DFT results

Task: estimate the HSE06 result for Sr substituting for Rh in Ti2Rh (I4/mmm) (1 in 9).
Answer: electronic DOS in a window of about ±0.4 eV centered on the Fermi energy 0.501 states/eV per atom

In the lab, bulk ZnO (wurtzite, P63mc) shows a band gap of 3.37 eV.
Q: What does r²SCAN give for the (110) surface of ZnO (I4/m) (11.6 Å film)?
A: The theoretical energy gap is 1.8 eV.

As measured, undoped AgInO2 (3-layer polytype, R-3m) has a band gap of 2.1 eV (powder, diffuse reflectance).
Task: estimate the HSE06 result for Ru replacing Ag in delafossite AgInO₂ (#166) (1 in every 7 substituted).
Answer: theoretical largest energy gap near the Fermi level 0.256 eV, theoretical electronic gap between occupied and empty levels 0.256 eV and net spin magnetic moment per cell 3 μB

Q: What does LDA give for monoclinic S4 W1 Zn1 (#15) (remark: doubtful: it includes the strain energy of another functional's geometry)?
A: The E_f is -0.5 eV/atom.

Q: What does PBEsol give for orthorhombic Cu2 Ge1 Se2 Te1 (010) (#44) (11.9 Å thick film)?
A: The WF is 4.5 eV.

Q: What does PET-OMat-S+D3(BJ) (machine-learned potential) give for Te replacing Se (site 2 of 3) in trigonal Hf1 Pt2 S3 Se3 (#156) (1 in every 12 substituted)?
A: The ΔE_sub is 0.9 eV.

Q: What does HSE06 give for a neutral As vacancy (next to 4 Al) in InAl3P2As2 (P3m1) (32-atom cell)?
A: The theoretical electronic gap between occupied and empty levels is 0.000 eV.

Task: estimate the r²SCAN result for Ga3AlPSb3 (Pmm2).
Answer: a-axis length 4.220 Å, cell length b 4.231 Å and length of lattice vector c 11.91 Å

Q: What does r²SCAN give for Re replacing Ta in hexagonal TaSi₂ (1 in every 18 substituted)?
A: The ΔE_sub is 0.8 eV.

Q: What does GAM give for cubic Ga1 Ir1 Mg1 Ti1 (#216) (remark: doubtful: it includes the strain energy of another functional's geometry)?
A: The E_f is -0.5 eV/atom.

Task: estimate the LDA result for a neutral In vacancy in Sc2InS4 (I41/amd) (28-atom cell, from the pure elements) (remark: doubtful: it includes the strain energy of another functional's geometry).
Answer: formation enthalpy 0.2 eV

Q: What does SevenNet-l3i5 (machine-learned potential) give for Pb replacing Ga in tetragonal As2 Ga4 N1 P1 (#121) (1 in every 16 substituted)?
A: The ΔE_sub is 1.2 eV.

Task: estimate the HSE06 result for Ge substituting for Sb in Ti6CSb (R-3) (1 in 4).
Answer: electronic DOS in a window of about ±0.4 eV centered on the Fermi energy 0.410 states/eV per atom

Q: What does MS0 give for neutral antisite Pb on the Tl sublattice in monoclinic Hf1 Pb1 Se4 Tl2 (#15) (32 atoms per supercell) (remark: doubtful: the moment doesn't fit the electron count, so bands are partly filled on this k-mesh)?
A: The net spin magnetic moment per cell is 0.751 μB and the maximum atom-resolved spin moment is 0.147 μB.

Task: estimate the r²SCAN result for orthorhombic Rb2 Sb2 Ti1 (#72).
Answer: electron effective mass 1.47 m_e

Task: estimate the r2SCAN+D3(BJ) result for a neutral Ta vacancy in trigonal Sn2 Ta1 Ti3 (#164) (relative to the pure elements, supercell of 54 atoms).
Answer: formation enthalpy 1.8 eV